DFT results

Within r2SCAN, rhombohedral scandium indium aluminum oxide Sc₂InAlO₆ (R3) (-1% isotropic strain within the (0001) plane) is found to have a CBM effective mass of 0.54 mₑ.

Within r2SCAN+rVV10, tetragonal iron monotelluride (P4/nmm) (remark: doubtful: the cells may be in different spin or electronic states, so their differences needn't come from the stated change) is found to have an elastic constant C44 of 20.27 GPa.

monoclinic lithium indium bismuth sulfide Li₂InBiS₄ (C2/m) was studied in PBEsol, where its CBM effective mass equals 0.71 mₑ.

Within PBE, ZrMoC2 (R-3m) is found to have an electronic DOS in a window of about ±0.2 eV centered on the Fermi energy of 0.329 states/eV per atom and a mean carrier speed at the Fermi energy of 4.874 10⁵ m/s.

BaTe3 (P-421m) was studied in PBE, where its volume equals 36 Å³ per atom.

Within PBE, Al2PBi (R3m) is found to have an electronic DOS in a window of about ±0.2 eV centered on the Fermi energy of 0.050 states/eV per atom.

monoclinic Al1 As2 Ga3 P2 (Cm) was studied in PBEsol, where its volumetric mass density equals 4.341 g/cm^3, its mean nearest-neighbor separation equals 2.382 Å, its lattice parameter along the a axis equals 13.02 Å, its unit-cell parameter b equals 3.930 Å, its c equals 6.801 Å and its angle between the a and c axes of the conventional cell equals 100.1 deg.

tetragonal intermetallic Li₂SrGa₂ (I4/mmm) was studied in SCAN, where its electronic DOS in a window of about ±0.2 eV centered on the Fermi energy equals 0.295 states/eV per atom.

Within PBE, cubic nickel magnesium oxide Ni₃MgO₄ (Pm3̄n) is found to have a volume of 10 Å³ per atom.

trigonal Ag2 Br1 Cl2 Li1 (P3m1) (ε_biax = +3% in the (0001) plane, all other strains zero) was studied in PBE (remark: doubtful), where its orientationally averaged effective hole mass (harmonic average) equals 1.497 mₑ.

Within rigid-ion Morse (force field), orthorhombic Ge2 O8 Si1 Sn1 (Pmmm) is found to have a Hill-averaged shear modulus GH of 141.9 GPa and a Young's modulus E in the Hill approximation of 362.5 GPa.

B2 cobalt monoaluminide was studied in PBEsol, where its electronic DOS in a window of about ±0.2 eV centered on the Fermi energy equals 0.425 states/eV per atom, its mean carrier speed at the Fermi energy equals 3.173 10⁵ m/s, its Hill-averaged shear modulus GH equals 117.5 GPa, its Young's modulus E in the Hill approximation equals 293.6 GPa, its elastic constant C11 equals 300.9 GPa and its elastic constant C12 equals 141.9 GPa. Experimentally, it has a Young's modulus of 294 GPa (B2).

Within r2SCAN, ScInN2 (Pmn21) (+0.8% uniaxial strain along [001]) is found to have a CBM effective mass of 0.35 mₑ.

tetragonal strontium titanium oxide was studied in PBEsol, where its volume equals 12 Å³ per atom. In the lab, SrTiO3 (I4/mcm) shows a volume of 11.84 Å³/atom (diffraction).

Within PBEsol, cassiterite (stannic oxide) (remark: without LO-TO splitting) is found to have a top zone-centre optical mode of 733 cm^-1. Experimentally, it has a highest zone-centre phonon of 776 cm⁻¹ (rutile, B2g Raman).

monoclinic platinum palladium nickel silicide Pt₂PdNiSi₄ (Pm) (+3.6% shear deformation between [100] and [010]) was studied in LDA, where its electronic DOS in a window of about ±0.2 eV centered on the Fermi energy equals 0.261 states/eV per atom.

Within PBEsol, cubic intermetallic TiCo (Pm3̄m) (remark: not the ground state) is found to have a volumetric mass density of 7.001 g/cm^3, a mean nearest-neighbor separation of 2.543 Å, a lattice parameter along the a axis of 2.937 Å and a shortest distance between cobalt and a neighbouring atom of 2.543 Å. Measurements on TiCo (Pm-3m) find a = 2.993 Å (B2).

Within MACE-MPA-0 (machine-learned potential), cubic lead magnesium iron hydride PbMgFeH₆ (F4̄3m) (P = 12 GPa) is found to have a volume of 8 Å³ per atom.

Within PBE, tetragonal sodium scandium tin oxide NaScSn₂O₆ (I4̄2m) is found to have a volume of 12 Å³ per atom.

triclinic ordered Sb₂Se₀.₅Te₂.₅ (P1) (+1% isotropic strain within the (010) plane) was studied in PBE+D3(BJ) (remark: doubtful: it relaxed to a cell whose proportions differ from the given one's by over 8%), where its volume equals 31 Å³ per atom.

orthorhombic potassium zinc phosphide K₄ZnP₂ (C222₁) (ε_biax = +4.5% in the (001) plane, all other strains zero) was studied in PBEsol (remark: doubtful), where its orientationally averaged effective hole mass (harmonic average) equals 1.376 mₑ.

Hf3AlC2 (P63/mmc) (on the lattice of Ti3AlC2) was studied in r2SCAN, where its electronic DOS in a window of about ±0.4 eV centered on the Fermi energy equals 0.236 states/eV per atom, its Hill-averaged shear modulus GH equals 186.8 GPa, its Young's modulus E in the Hill approximation equals 470.2 GPa, its elastic constant C11 equals 571.6 GPa, its elastic constant C12 equals 206.4 GPa and its elastic constant C13 equals 209.7 GPa.

tetragonal copper manganese antimonide CuMnSb (I4̄m2) (+2% [110] uniaxial strain) was studied in SevenNet-0 (machine-learned potential), where its volume equals 19 Å³ per atom.

orthorhombic strontium calcium hafnium oxide SrCaHf₂O₆ (Amm2) was studied in SevenNet-0 (machine-learned potential), where its Hill-averaged shear modulus GH equals 65.08 GPa, its Young's modulus E in the Hill approximation equals 166.7 GPa, its Poisson's ratio (Hill) equals 0.281, its longitudinal acoustic velocity (polycrystalline average) equals 5.416 km/s, its vt (polycrystal) equals 2.989 km/s and its Debye temperature ΘD from the average sound velocity equals 419.2 K.